First-principles data

formula	space group	case	method	remark	result	experiment
tetragonal BiOI	P4/nmm	-	PET-OMat-S+D3(BJ) (machine-learned potential)	-	atomic volume 24.1 Å³/atom	volume 24.34 Å³/atom (295 K, diffraction)
Sn5Si2C	P3m1	at 4 GPa	TM	-	electronic DOS in a window of about ±0.2 eV centered on the Fermi energy 0.295 states/eV per atom	-
InAlPSb	Pmm2	at 2 GPa	PBEsol	-	calculated direct gap E_g,dir 0.347 eV	-
Mg3CdTeS3	R3m	-	rSCAN	-	mixing enthalpy with respect to P-43m Mg3CdTe4 and P-43m Mg3CdS4 42.23 meV/atom	-
rhombohedral Sr3Ca3GeS8	R-3m, rhombohedral	-	PBEsol	-	Debye temperature derived from elastic moduli 361.6 K	-
cubic YTiAl4	F-43m, cubic	-	PBEsol	without LO-TO splitting	highest optical phonon frequency at Γ 471 1/cm	-
cubic Mg6SnO8	Fm-3m, cubic	-	DD-RSH-CAM	-	calculated E_gap 7.55 eV	-
8H-SiC	P63mc	at 6 GPa	MEAM (force field)	-	atomic volume 10.1 Å³/atom	SiC (8-layer polytype, P63mc) at ambient pressure: volume 10.34 Å³/atom (diffraction)
tetragonal Ca2AgCd	P4/mmm, tetragonal	-	PBEsol	-	E_f -0.30 eV per atom	-
tetragonal SrZrAu2	P4/mmm, tetragonal	-	HSE06	-	frequency of the lowest Γ-point optical mode (negative values denote imaginary frequencies) 64.59 1/cm	-
tetragonal Zr3GeO8	I-42m, tetragonal	+1% isotropic strain within the (110) plane	r2SCAN	-	ε_s 23.4	-
monoclinic AgInGa4Te3SSe4	Cm, monoclinic	-	r²SCAN+D4	-	calculated E_gap 0.88 eV	-
Hf3PtZn2	P-3m1	-	r²SCAN+D3(BJ)-ATM	-	atomic volume 17.8 Å³/atom	-
rhombohedral Sc2SiSe	R-3m, rhombohedral	-	LDA	-	frequency of the lowest Γ-point optical mode (negative values denote imaginary frequencies) 189.2 1/cm	-
YAlO2S	P4mm	-	LDA	-	C33 189.4 GPa; C44 50.07 GPa; VRH Poisson's ratio 0.267; longitudinal wave speed c_L in a polycrystal 7.326 km s⁻¹; v_t (polycrystal) 4.132 km s⁻¹; Debye temperature derived from elastic moduli 567.7 K	-
Ti3C2N	Immm	-	SOGGA11	-	electronic DOS in a window of about ±0.4 eV centered on the Fermi energy 0.275 states/eV per atom	-
tetragonal VPd2Pt	P4/mmm, tetragonal	-	MACE-MPA-0 (machine-learned potential)	without LO-TO splitting	highest optical phonon frequency at Γ 215 1/cm	-
cubic MnRuCoAl	F-43m, cubic	-	mBEEF	-	calculated E_gap 0.00 eV	-
orthorhombic CaRhZn	Imma, orthorhombic	-	r2SCAN	-	room-temperature resistivity 25.9 μΩ-cm	-
orthorhombic Ta3Nb3Mo2WMn3	Imm2, orthorhombic	-	PBEsol	-	electronic DOS in a window of about ±0.4 eV centered on the Fermi energy 0.643 states/eV per atom; Hill shear modulus 101.4 GPa; Hill Young's modulus E_H 266.9 GPa; maximum zone-centre vibrational frequency of the computational cell 255.5 1/cm; mixing enthalpy with respect to F-43m TaNbMoMn and F-43m TaNbWMn -0.354 meV/atom; VRH Poisson's ratio 0.316	-
anatase HfO2	I41/amd	at 3 GPa	optB88-vdW	-	atomic volume 14.0 Å³/atom	HfO2 (P21/c) at ambient pressure: volume 11.53 Å³/atom (diffraction)
tetragonal BaAu2Sn2	I4/mmm, tetragonal	cell parameters taken from BaAu2Ga2	WC	-	electronic DOS in a window of about ±0.2 eV centered on the Fermi energy 0.400 states/eV per atom	-
NaLi2BiCl6	R3	-	PET-OMat-S (machine-learned potential)	-	compression modulus 18 GPa	-
orthorhombic PtAgC4N4	Cmcm, orthorhombic	-	rVV10	-	electronic DOS in a window of about ±0.4 eV centered on the Fermi energy 0.316 states/eV per atom	-
WAlN2	P3m1	-	HSE06	-	E_f -0.57 eV per atom	-
Ca4PBiCl2	P2/m	-	LDA	doubtful	electron effective mass m* 0.30 m0	-
cubic Ir3RhIn4	Im-3m, cubic	-	PET-OMAD-S (machine-learned potential)	-	maximum zone-centre vibrational frequency of the computational cell 202.8 1/cm	-
cubic SrH2	Fm-3m, cubic	-	r2SCAN	-	VRH Poisson's ratio 0.210; longitudinal wave speed c_L in a polycrystal 4.951 km s⁻¹; v_t (polycrystal) 2.999 km s⁻¹; Debye temperature derived from elastic moduli 385.6 K	-
cubic In4Pd4BiSb3	P-43m, cubic	-	HSE06	-	frequency of the lowest Γ-point optical mode (negative values denote imaginary frequencies) 57.48 1/cm	-
Zr2WNi	P4/mmm	-	HSEsol	-	frequency of the lowest Γ-point optical mode (negative values denote imaginary frequencies) 110.2 1/cm	-
SrGdO4	Cm	on the lattice of SrLaO4	r2SCAN	doubtful: the cells may be in different spin or electronic states, so their differences needn't come from the stated change	magnetic moment per atom 1.00 μB/atom	-
hexagonal LiCaAs	P-6m2, hexagonal	-	PET-MAD-S 1.6 (machine-learned potential)	-	atomic volume 21.4 Å³/atom	-